First-principles data

When the (221) surface of cuprite (cuprous oxide) is calculated with r2SCAN meta-GGA, the surface energy σ is 1.00 J/m².
Experiment gives MgSe (zinc blende, F-43m) a band gap of 4.05 eV (300 K). When B1 magnesium selenide is calculated with G₀W₀@r²SCAN, the calculated Eg (G0W0, target gap for shifting the spectrum) is 3.56 eV and the calculated G₀W₀ gap is 3.56 eV.
Measurements on GaAs (F-43m) find a shear modulus of 46.6 GPa and a Young's modulus of 116 GPa. We ran r2SCAN meta-GGA on zinc-blende gallium arsenide and found that its shear modulus μ is 48 GPa and its Young modulus is 117 GPa.
We ran r2SCAN meta-GGA on ordered Cd₀.₅Zn₀.₅Sb in Pca2₁, no. 29 and found that its lattice thermal conductivity along the most conductive direction at 300 K (BTE, r2SCAN) is 1.53 W/(m·K), its average LTC at 300 K excluding isotope scattering, from r2SCAN Boltzmann transport calculations is 1.43 W/(m·K), its four-phonon (4ph) share of scattering among the phonons responsible for heat transport at 300 K from the Peierls–Boltzmann equation in r2SCAN is 12.1 %, its cutoff MFP giving half of the total lattice thermal conductivity at 300 K by the BTE with the r2SCAN meta-GGA is 87.1 nm, its lattice thermal conductivity κa at 300 K from r2SCAN BTE calculations is 1.53 W/(m·K) and its BTE-calculated b-direction phonon thermal conductivity κph at 300 K in r2SCAN is 1.46 W/(m·K).
We ran r²SCAN+rVV10 on MgCdS2 in P3m1 (temperature: 300) and found that its lattice thermal conductivity along the most conductive direction at 300 K (BTE, r2SCAN) is 11.20 W/(m·K), its average LTC at 300 K excluding isotope scattering, from r2SCAN Boltzmann transport calculations is 8.80 W/(m·K), its four-phonon (4ph) share of scattering among the phonons responsible for heat transport at 300 K from the Peierls–Boltzmann equation in r2SCAN is 18.3 %, its cutoff MFP giving half of the total lattice thermal conductivity at 300 K by the BTE with the r2SCAN meta-GGA is 34.4 nm, its lattice thermal conductivity κa at 300 K from r2SCAN BTE calculations is 11.20 W/(m·K) and its BTE-calculated b-direction phonon thermal conductivity κph at 300 K in r2SCAN is 11.20 W/(m·K).
When the (211) surface of Nb₄Ga₂C in Fd-3m, no. 227 is calculated with r2SCAN meta-GGA, the surface energy σ is 2.30 J/m².
When VTcS₄ in Pbcm, no. 57 is calculated with r²SCAN+rVV10, the total magnetic moment per atom is 0.00 μB per atom.
When Sc₂NiS in Cmcm, no. 63 is calculated with G₀W₀@r²SCAN, the inelastic lifetime τ of 2 eV electrons in the G0W0 approximation is 3.5 fs, the G0W0 electron inelastic mean free path at 2 eV is 0.9 nm, the G0W0 electron inelastic mean free path at 5 eV is 0.3 nm, the G0W0 hole lifetime at 2 eV is 4.0 fs and the hole λ_inel (2 eV, G₀W₀) is 0.5 nm.
When LiMgTi2TaC2O3 in P3m1 is calculated with r2SCAN meta-GGA, the total magnetic moment per atom is 0.00 μB per atom.
We ran a fit to the RPA's screening (on r²SCAN's bands) on Cs2SnTe4 in Pnma and found that its screening wave vector is 1.08 Å⁻¹.
We ran r2SCAN meta-GGA on AcZn₂ in Imma, no. 74 and found that its heat of formation is -0.33 eV atom⁻¹.
When CaAs₂O₆ in Pnma, no. 62 is calculated with r2SCAN meta-GGA, the shear modulus μ is 125 GPa and the Young modulus is 304 GPa.
When Ca9Mg2Si2Te7 in I4/mmm (temperature: 300) is calculated with Boltzmann equation in r²SCAN, the mean κ_lat at T = 300 K obtained by solving the phonon Boltzmann equation with r2SCAN force constants is 3.67 W/(m·K), the mean fractional phonon linewidth ⟨Γ/ω⟩ at T = 300 K from r²SCAN is 2.0 % and the relative coherence contribution to the lattice thermal conductivity at 300 K (BTE, r2SCAN) is 5.88 %.
Experimentally, ZnS (F-43m) has a thermal conductivity of 0.26 W/(cm K) (zincblende, 300 K). When zinc-blende ZnS in F-43m, no. 216 (temperature: 300) is calculated with r2SCAN meta-GGA, the κL,c(300 K) from DFT (r2SCAN) + phonon BTE is 35.96 W/(m·K).
We ran r2SCAN meta-GGA on Tb₄Ti₃O₁₂ in P-1, no. 2 and found that its cell volume per atom is 11.3 A^3/atom.
In experiments on WB (I41/amd), the volume is 10.27 Å³/atom (diffraction). We ran r2SCAN meta-GGA on WB (tungsten monoboride) in P-6m2, no. 187 and found that its cell volume per atom is 11.4 A^3/atom.